Simulation summary

r2SCAN ΔSCF on r2SCAN+rVV10 geometries predicts that a Cl atom (bonded to Si; Cl-Si 2.36 Å; one of 2 alike) of intact adsorbed SiMeCl3 on amorphous Al2O3 surface at a coverage of 7.2 OH per nm² (coverage 0.90 per nm²) (remark: its lab check passed, but had no case like this; one small patch, and a learned potential made the glass; the surface is metastable, as it has a lower form; at best metastable, as a reacted form is lower; a bond of the surface opens) has a binding energy Eb of the chlorine 2p3/2 level with respect to the vacuum level of the surface without adsorbates (calibrated to one measured line) of 203.15 eV.

r2SCAN with semicore states gives an O atom (bonded to 1 In, 1 Ga and 1 Zn at 1.80 to 2.12 Å) in low-density amorphous InGaZnO4 (5.53 g/cm³) (defect-free, quenched sample 5) (remark: such values missed their lab check; a learned potential made the glass; the sign means little, as η is near 1) a NQCC C_Q for ¹⁷O of -3.21 MHz.

PBEsol + SOC + Boltzmann transport predicts that C49 HfSi2(001) with a flat, clean surface (primitive surface cell) (remark: the same calculation in r2SCAN missed its lab check on pure metals) has a degree of diffuse electron scattering, 1 - p (0 when purely specular) of 0.286, a surface-scattering contribution to the resistivity–thickness product per surface, thick-film limit, averaged over current directions of 18.17 μΩ cm nm, a thickness-normalized surface resistivity contribution, Δρ·t per surface, thick film, [100] current direction of 20.94 μΩ cm nm, a thickness-normalized surface resistivity contribution, Δρ·t per surface, thick film, [010] current direction of 15.36 μΩ cm nm, an unrelaxed 1 − p, with p the Fuchs specularity parameter (0 for specular reflection) of 0.277 and a resistivity increase due to surface scattering times film thickness, per surface, for thick films with specularity set to zero of 63.52 μΩ cm nm.

r2SCAN+rVV10 predicts that an F atom (bonded to Si of the surface; one of 3 alike) of reacted ClF3 (split into Cl (on Si) and 3 × F (on Si)) on bare Si(100), with buckled dimers (p(2×2)) (coverage 0.85 per nm²) (remark: other products may be lower) has a F(adsorbate)-Si(surface) bond distance of 1.61 angstrom and a z − z(top heavy atom of the adsorbate-free surface) of 1.2 angstrom.

HSE06 on r2SCAN geometries predicts that an H atom (neighbours Ga at 1.61 Å (which has 3 O), In at 2.32 Å (5 O), In at 2.34 Å (4 O); nearest O at 2.71 and 2.82 Å) at an O vacancy holding two H (charge 0; as two H on metals; the missing O was bonded to 2 In and 1 Ga; nearest metals Ga at 1.9 Å, In at 2.1 Å, In at 2.2 Å, Ga at 3.6 Å and In at 3.7 Å) in amorphous In-Ga mixed oxide with a molar In-to-Ga ratio of 1:1 (remark: such values missed their lab check, which had only other elements; a learned potential made the glass) has a ²H quadrupole coupling constant C_Q of 0.073 MHz and an EFG asymmetry parameter η of 0.23.

LDA gives vacancy-compensated Sc-doped Pca2₁ Hf0.5Zr0.5O2, Sc on 12.5% of cation sites and vacancies on 3.12% of O sites ((001) film at -2% biaxial strain, one quasi-random Hf14Zr14Sc4O62 cell) (remark: not checked against measurements; the polar phase is strongly distorted) a calculated energy band gap (counting any defect levels) of 3.66 eV.

r2SCAN-D4//PBE0-D3(BJ) predicts that the gas-phase reaction BBr2 → BBr + Br (remark: not checked against measurements) has a DH_298 (bond dissociation enthalpy) of 311.9 kJ/mol.

transition-state theory on RPBE//r2SCAN+rVV10 gives the reaction PH3(g) → PH2* + H* (dissociative adsorption) at the two atoms of one dimer (bare Ge and bare Ge) on otherwise H-covered Si(001)-2×1 (2.36 nm² cell) (remark: r2SCAN+rVV10 missed its lab check on barriers) a common logarithm of the rate constant in s⁻¹ for the adsorbed reactant to cross the barrier at 800 °C of 8.9 and a common logarithm of the rate constant in s⁻¹ for the adsorbed reactant to cross the barrier at 1000 °C of 9.5.

LAK on r2SCAN geometries predicts that an O atom (bonded to 1 Ga and 2 Zn; 3.88 Å from the defect) at an O vacancy (charge +2; the missing O was bonded to 2 In and 2 Zn; nearest metals Zn at 2.0 Å, In at 2.4 Å, In at 2.4 Å, Zn at 3.0 Å and Ga at 3.4 Å) in a-In–Ga–Zn–O with cation ratio In:Ga:Zn = 1:1:2 (remark: such values missed their lab check; a learned potential made the glass; includes a lasting rearrangement of the glass) has a NQCC C_Q for ¹⁷O of 4.52 MHz.

r²SCAN predicts that an O vacancy near the interface of amorphous SiO2 on amorphous InGaZnO4 (0.7 Å into the amorphous InGaZnO4 from interface 2, at a site bonded to 1 In + 1 Si + 1 Zn) (remark: one site in one model; one charge is only metastable; the glass itself may hold the carrier; a lower structure may be missing; the same calculation in HSE06 missed its lab check) has a trap energy ET − EV for the +2/0 transition, with respect to the a-InGaZnO4 valence band of 2.26 eV.

RPBE predicts that an ordinary silicon-silicon bond near the boundary between nitridated SiO2 and the Si(001) surface (1.2 Å into the Si from interface 1, total charge 0, reaction: Si-Si + HCl → Si-Cl + H-Si) (remark: one path at one site in one model; not checked against measurements) has an EFS − EIS of 0.47 eV.

rev-vdW-DF2 predicts that CH3N(CH)CH(ads) on IrAl(110) with Al/Ir termination has a net adsorbate charge (Bader partitioning of the electron density) of -0.17 e, a ΔΦ upon adsorption (1 adsorbate per 1.02 nm²) of -1.32 eV and a harmonic ν_max of the adsorbate of 3060 cm⁻¹.

r2SCAN+rVV10//rev-vdW-DF2 predicts that an adlayer of CHC on Si-terminated ZrSi2(021) (axes c < a < b) (0.92 nm² cell) (remark: not checked against measurements; the surface itself rearranges; lies above a mixture of thinner and denser layers in rev-vdW-DF2) has an average formation energy per adsorbate at a coverage of 7.6 nm⁻², relative to gas-phase CH4 and H2 of 3.43 eV, an average formation energy per adsorbate at a coverage of 8.7 nm⁻², relative to gas-phase CH4 and H2 of 3.53 eV and an average formation energy per adsorbate at a coverage of 10.9 nm⁻², relative to gas-phase CH4 and H2 of 3.71 eV.

r2SCAN + Boltzmann transport with a constant mean free path gives CrB-type ScSi (r2SCAN structure, axes c < a < b) (remark: this method missed its lab check; so anisotropic that a polycrystal's value can lie far from the mean) an apparent carrier concentration from the magnitude of the mean Hall coefficient at 295 K of 4.64 ×10²² cm⁻³ and a Hall mobility at 295 K normalized to a 1 nm mean free path of 0.899 cm²/(V s).

HSE06 predicts that Mo_i in 1T-HfS2 has a nearest-neighbour Mo–S distance, charge state +3 of 2.49 angstrom, a nearest-neighbour Mo–S distance, charge state +2 of 2.51 angstrom and a nearest-neighbour Mo–S distance, charge state +1 of 2.50 angstrom.

r²SCAN gives Pd2In3 [P-3m1, #164] a unit-cell parameter a of 4.5623 angstrom and a c of 5.5406 angstrom. When Pd2In3 (P-3m1) is measured, a = 4.537, c = 5.508 Å.

PBEsol (partly with r2SCAN force constants) + T-matrix and Boltzmann transport predicts that Mg_i in wurtzite AlN (charge +2, no free-carrier scattering, 1e20 defects/cm³) (remark: the same calculation in r2SCAN missed its lab check on dopants that give free carriers; the defect's scattering is probably a little low) has a ⟨τph-def⁻¹⟩ at 2 THz (IFC perturbation only) of 0.26 ns⁻¹, a ⟨τph-def⁻¹⟩ at 3 THz (IFC perturbation only) of 1.5 ns⁻¹, a ⟨τph-def⁻¹⟩ at 4 THz (IFC perturbation only) of 5.7 ns⁻¹, a ⟨τph-def⁻¹⟩ at 6 THz (IFC perturbation only) of 120 ns⁻¹, a ⟨τph-def⁻¹⟩ at 8 THz (IFC perturbation only) of 140 ns⁻¹ and a ⟨τph-def⁻¹⟩ at 12 THz (IFC perturbation only) of 190 ns⁻¹.

LDA predicts that rock salt AlN with Zn on 25% of the cation sites and Ta on 12.5% of the cation sites (stress-free, one quasi-random Al30Zn12Ta6N48 cell) (remark: the same calculation in r2SCAN+rVV10 missed its lab check) has an energy difference from the wurtzite phase, E − E_wurtzite of 232.0 meV per formula unit.

r²SCAN predicts that an O vacancy occupied by a single H atom in amorphous In-Ga-Sn-O (In:Ga:Sn = 4:1:1) (charge 0, with H bonded to In at 2.00 Å, In at 2.04 Å, and 2.60 Å from the nearest O) (remark: a learned potential made the glass) has a Bader net charge on hydrogen of -0.49 e.

r2SCAN+rVV10 predicts that SiH2I2 adsorbed on Ru(0001), with a quarter layer of O in hcp hollows (2×2) (coverage 0.99 per nm², intact) (remark: at best metastable, as a reacted form is lower in r2SCAN+rVV10) has a shortest bond from adsorbate I to surface Ru of 2.68 angstrom, a shortest bond from adsorbate Si to surface O of 1.81 angstrom, a largest change in I-Si bond length on adsorption of 0.318 angstrom and a largest change in Si-H bond length on adsorption of 0.008 angstrom.

transition-state theory on r2SCAN+rVV10 gives HfCl4 adsorbed on a full inhibitor layer of trimethoxy(propyl)silane (bound by Si(nPr)(OMe)3 + H* → SiC5H13O2* + CH4O; 2.8 per nm²) on a-SiO2 with a surface OH coverage of 4.1 per nm² (1.45 nm² cell) (remark: not checked against measurements; one patch of a glass that a learned potential made; the slab has a lower form; with estimated vibrations) an Arrhenius parameter Ea of molecular desorption at 250 °C of 0.96 eV, a log10 of the attempt frequency for molecular desorption in s⁻¹ at 250 °C of 19.0, a log10(k_des/s⁻¹) for molecular desorption at 150 °C of 7.6, a log10(k_des/s⁻¹) for molecular desorption at 250 °C of 9.8 and a log10(k_des/s⁻¹) for molecular desorption at 350 °C of 11.3.

optB88-vdW//rev-vdW-DF2 gives the elementary step SiCl2CH3* + * → CH3* + SiCl2* on Si-terminated Mo3Si(110) (remark: not checked against measurements) a reaction energy with each species adsorbed separately of 0.32 eV.

harmonic transition-state theory on optB88-vdW//rev-vdW-DF2 predicts that the reaction HCO* → CH* + O* on Ni-terminated δ-Ni2Si(100) (axes b < a < c) (remark: the same calculation in rev-vdW-DF2 missed its lab check on barriers) has a decadic logarithm of the forward rate coefficient in s⁻¹ at 200 °C of 1.7, a decadic logarithm of the forward rate coefficient in s⁻¹ at 300 °C of 3.7, a decadic logarithm of the forward rate coefficient in s⁻¹ at 400 °C of 5.0 and a log10 of the reverse reaction rate per site in s⁻¹ at unit coverages and 300 °C of 2.4.

a collision-limit estimate on r2SCAN-D4//PBE0-D3(BJ) predicts that the gas-phase reaction HfMe2 → HfMe + Me (remark: not checked against measurements; spin-orbit coupling is treated only roughly) has a log10 of an upper bound on the high-pressure rate constant in s⁻¹ at 200 °C of -15.8, a log10 of an upper bound on the high-pressure rate constant in s⁻¹ at 300 °C of -10.1 and a log10 of an upper bound on the high-pressure rate constant in s⁻¹ at 400 °C of -6.1.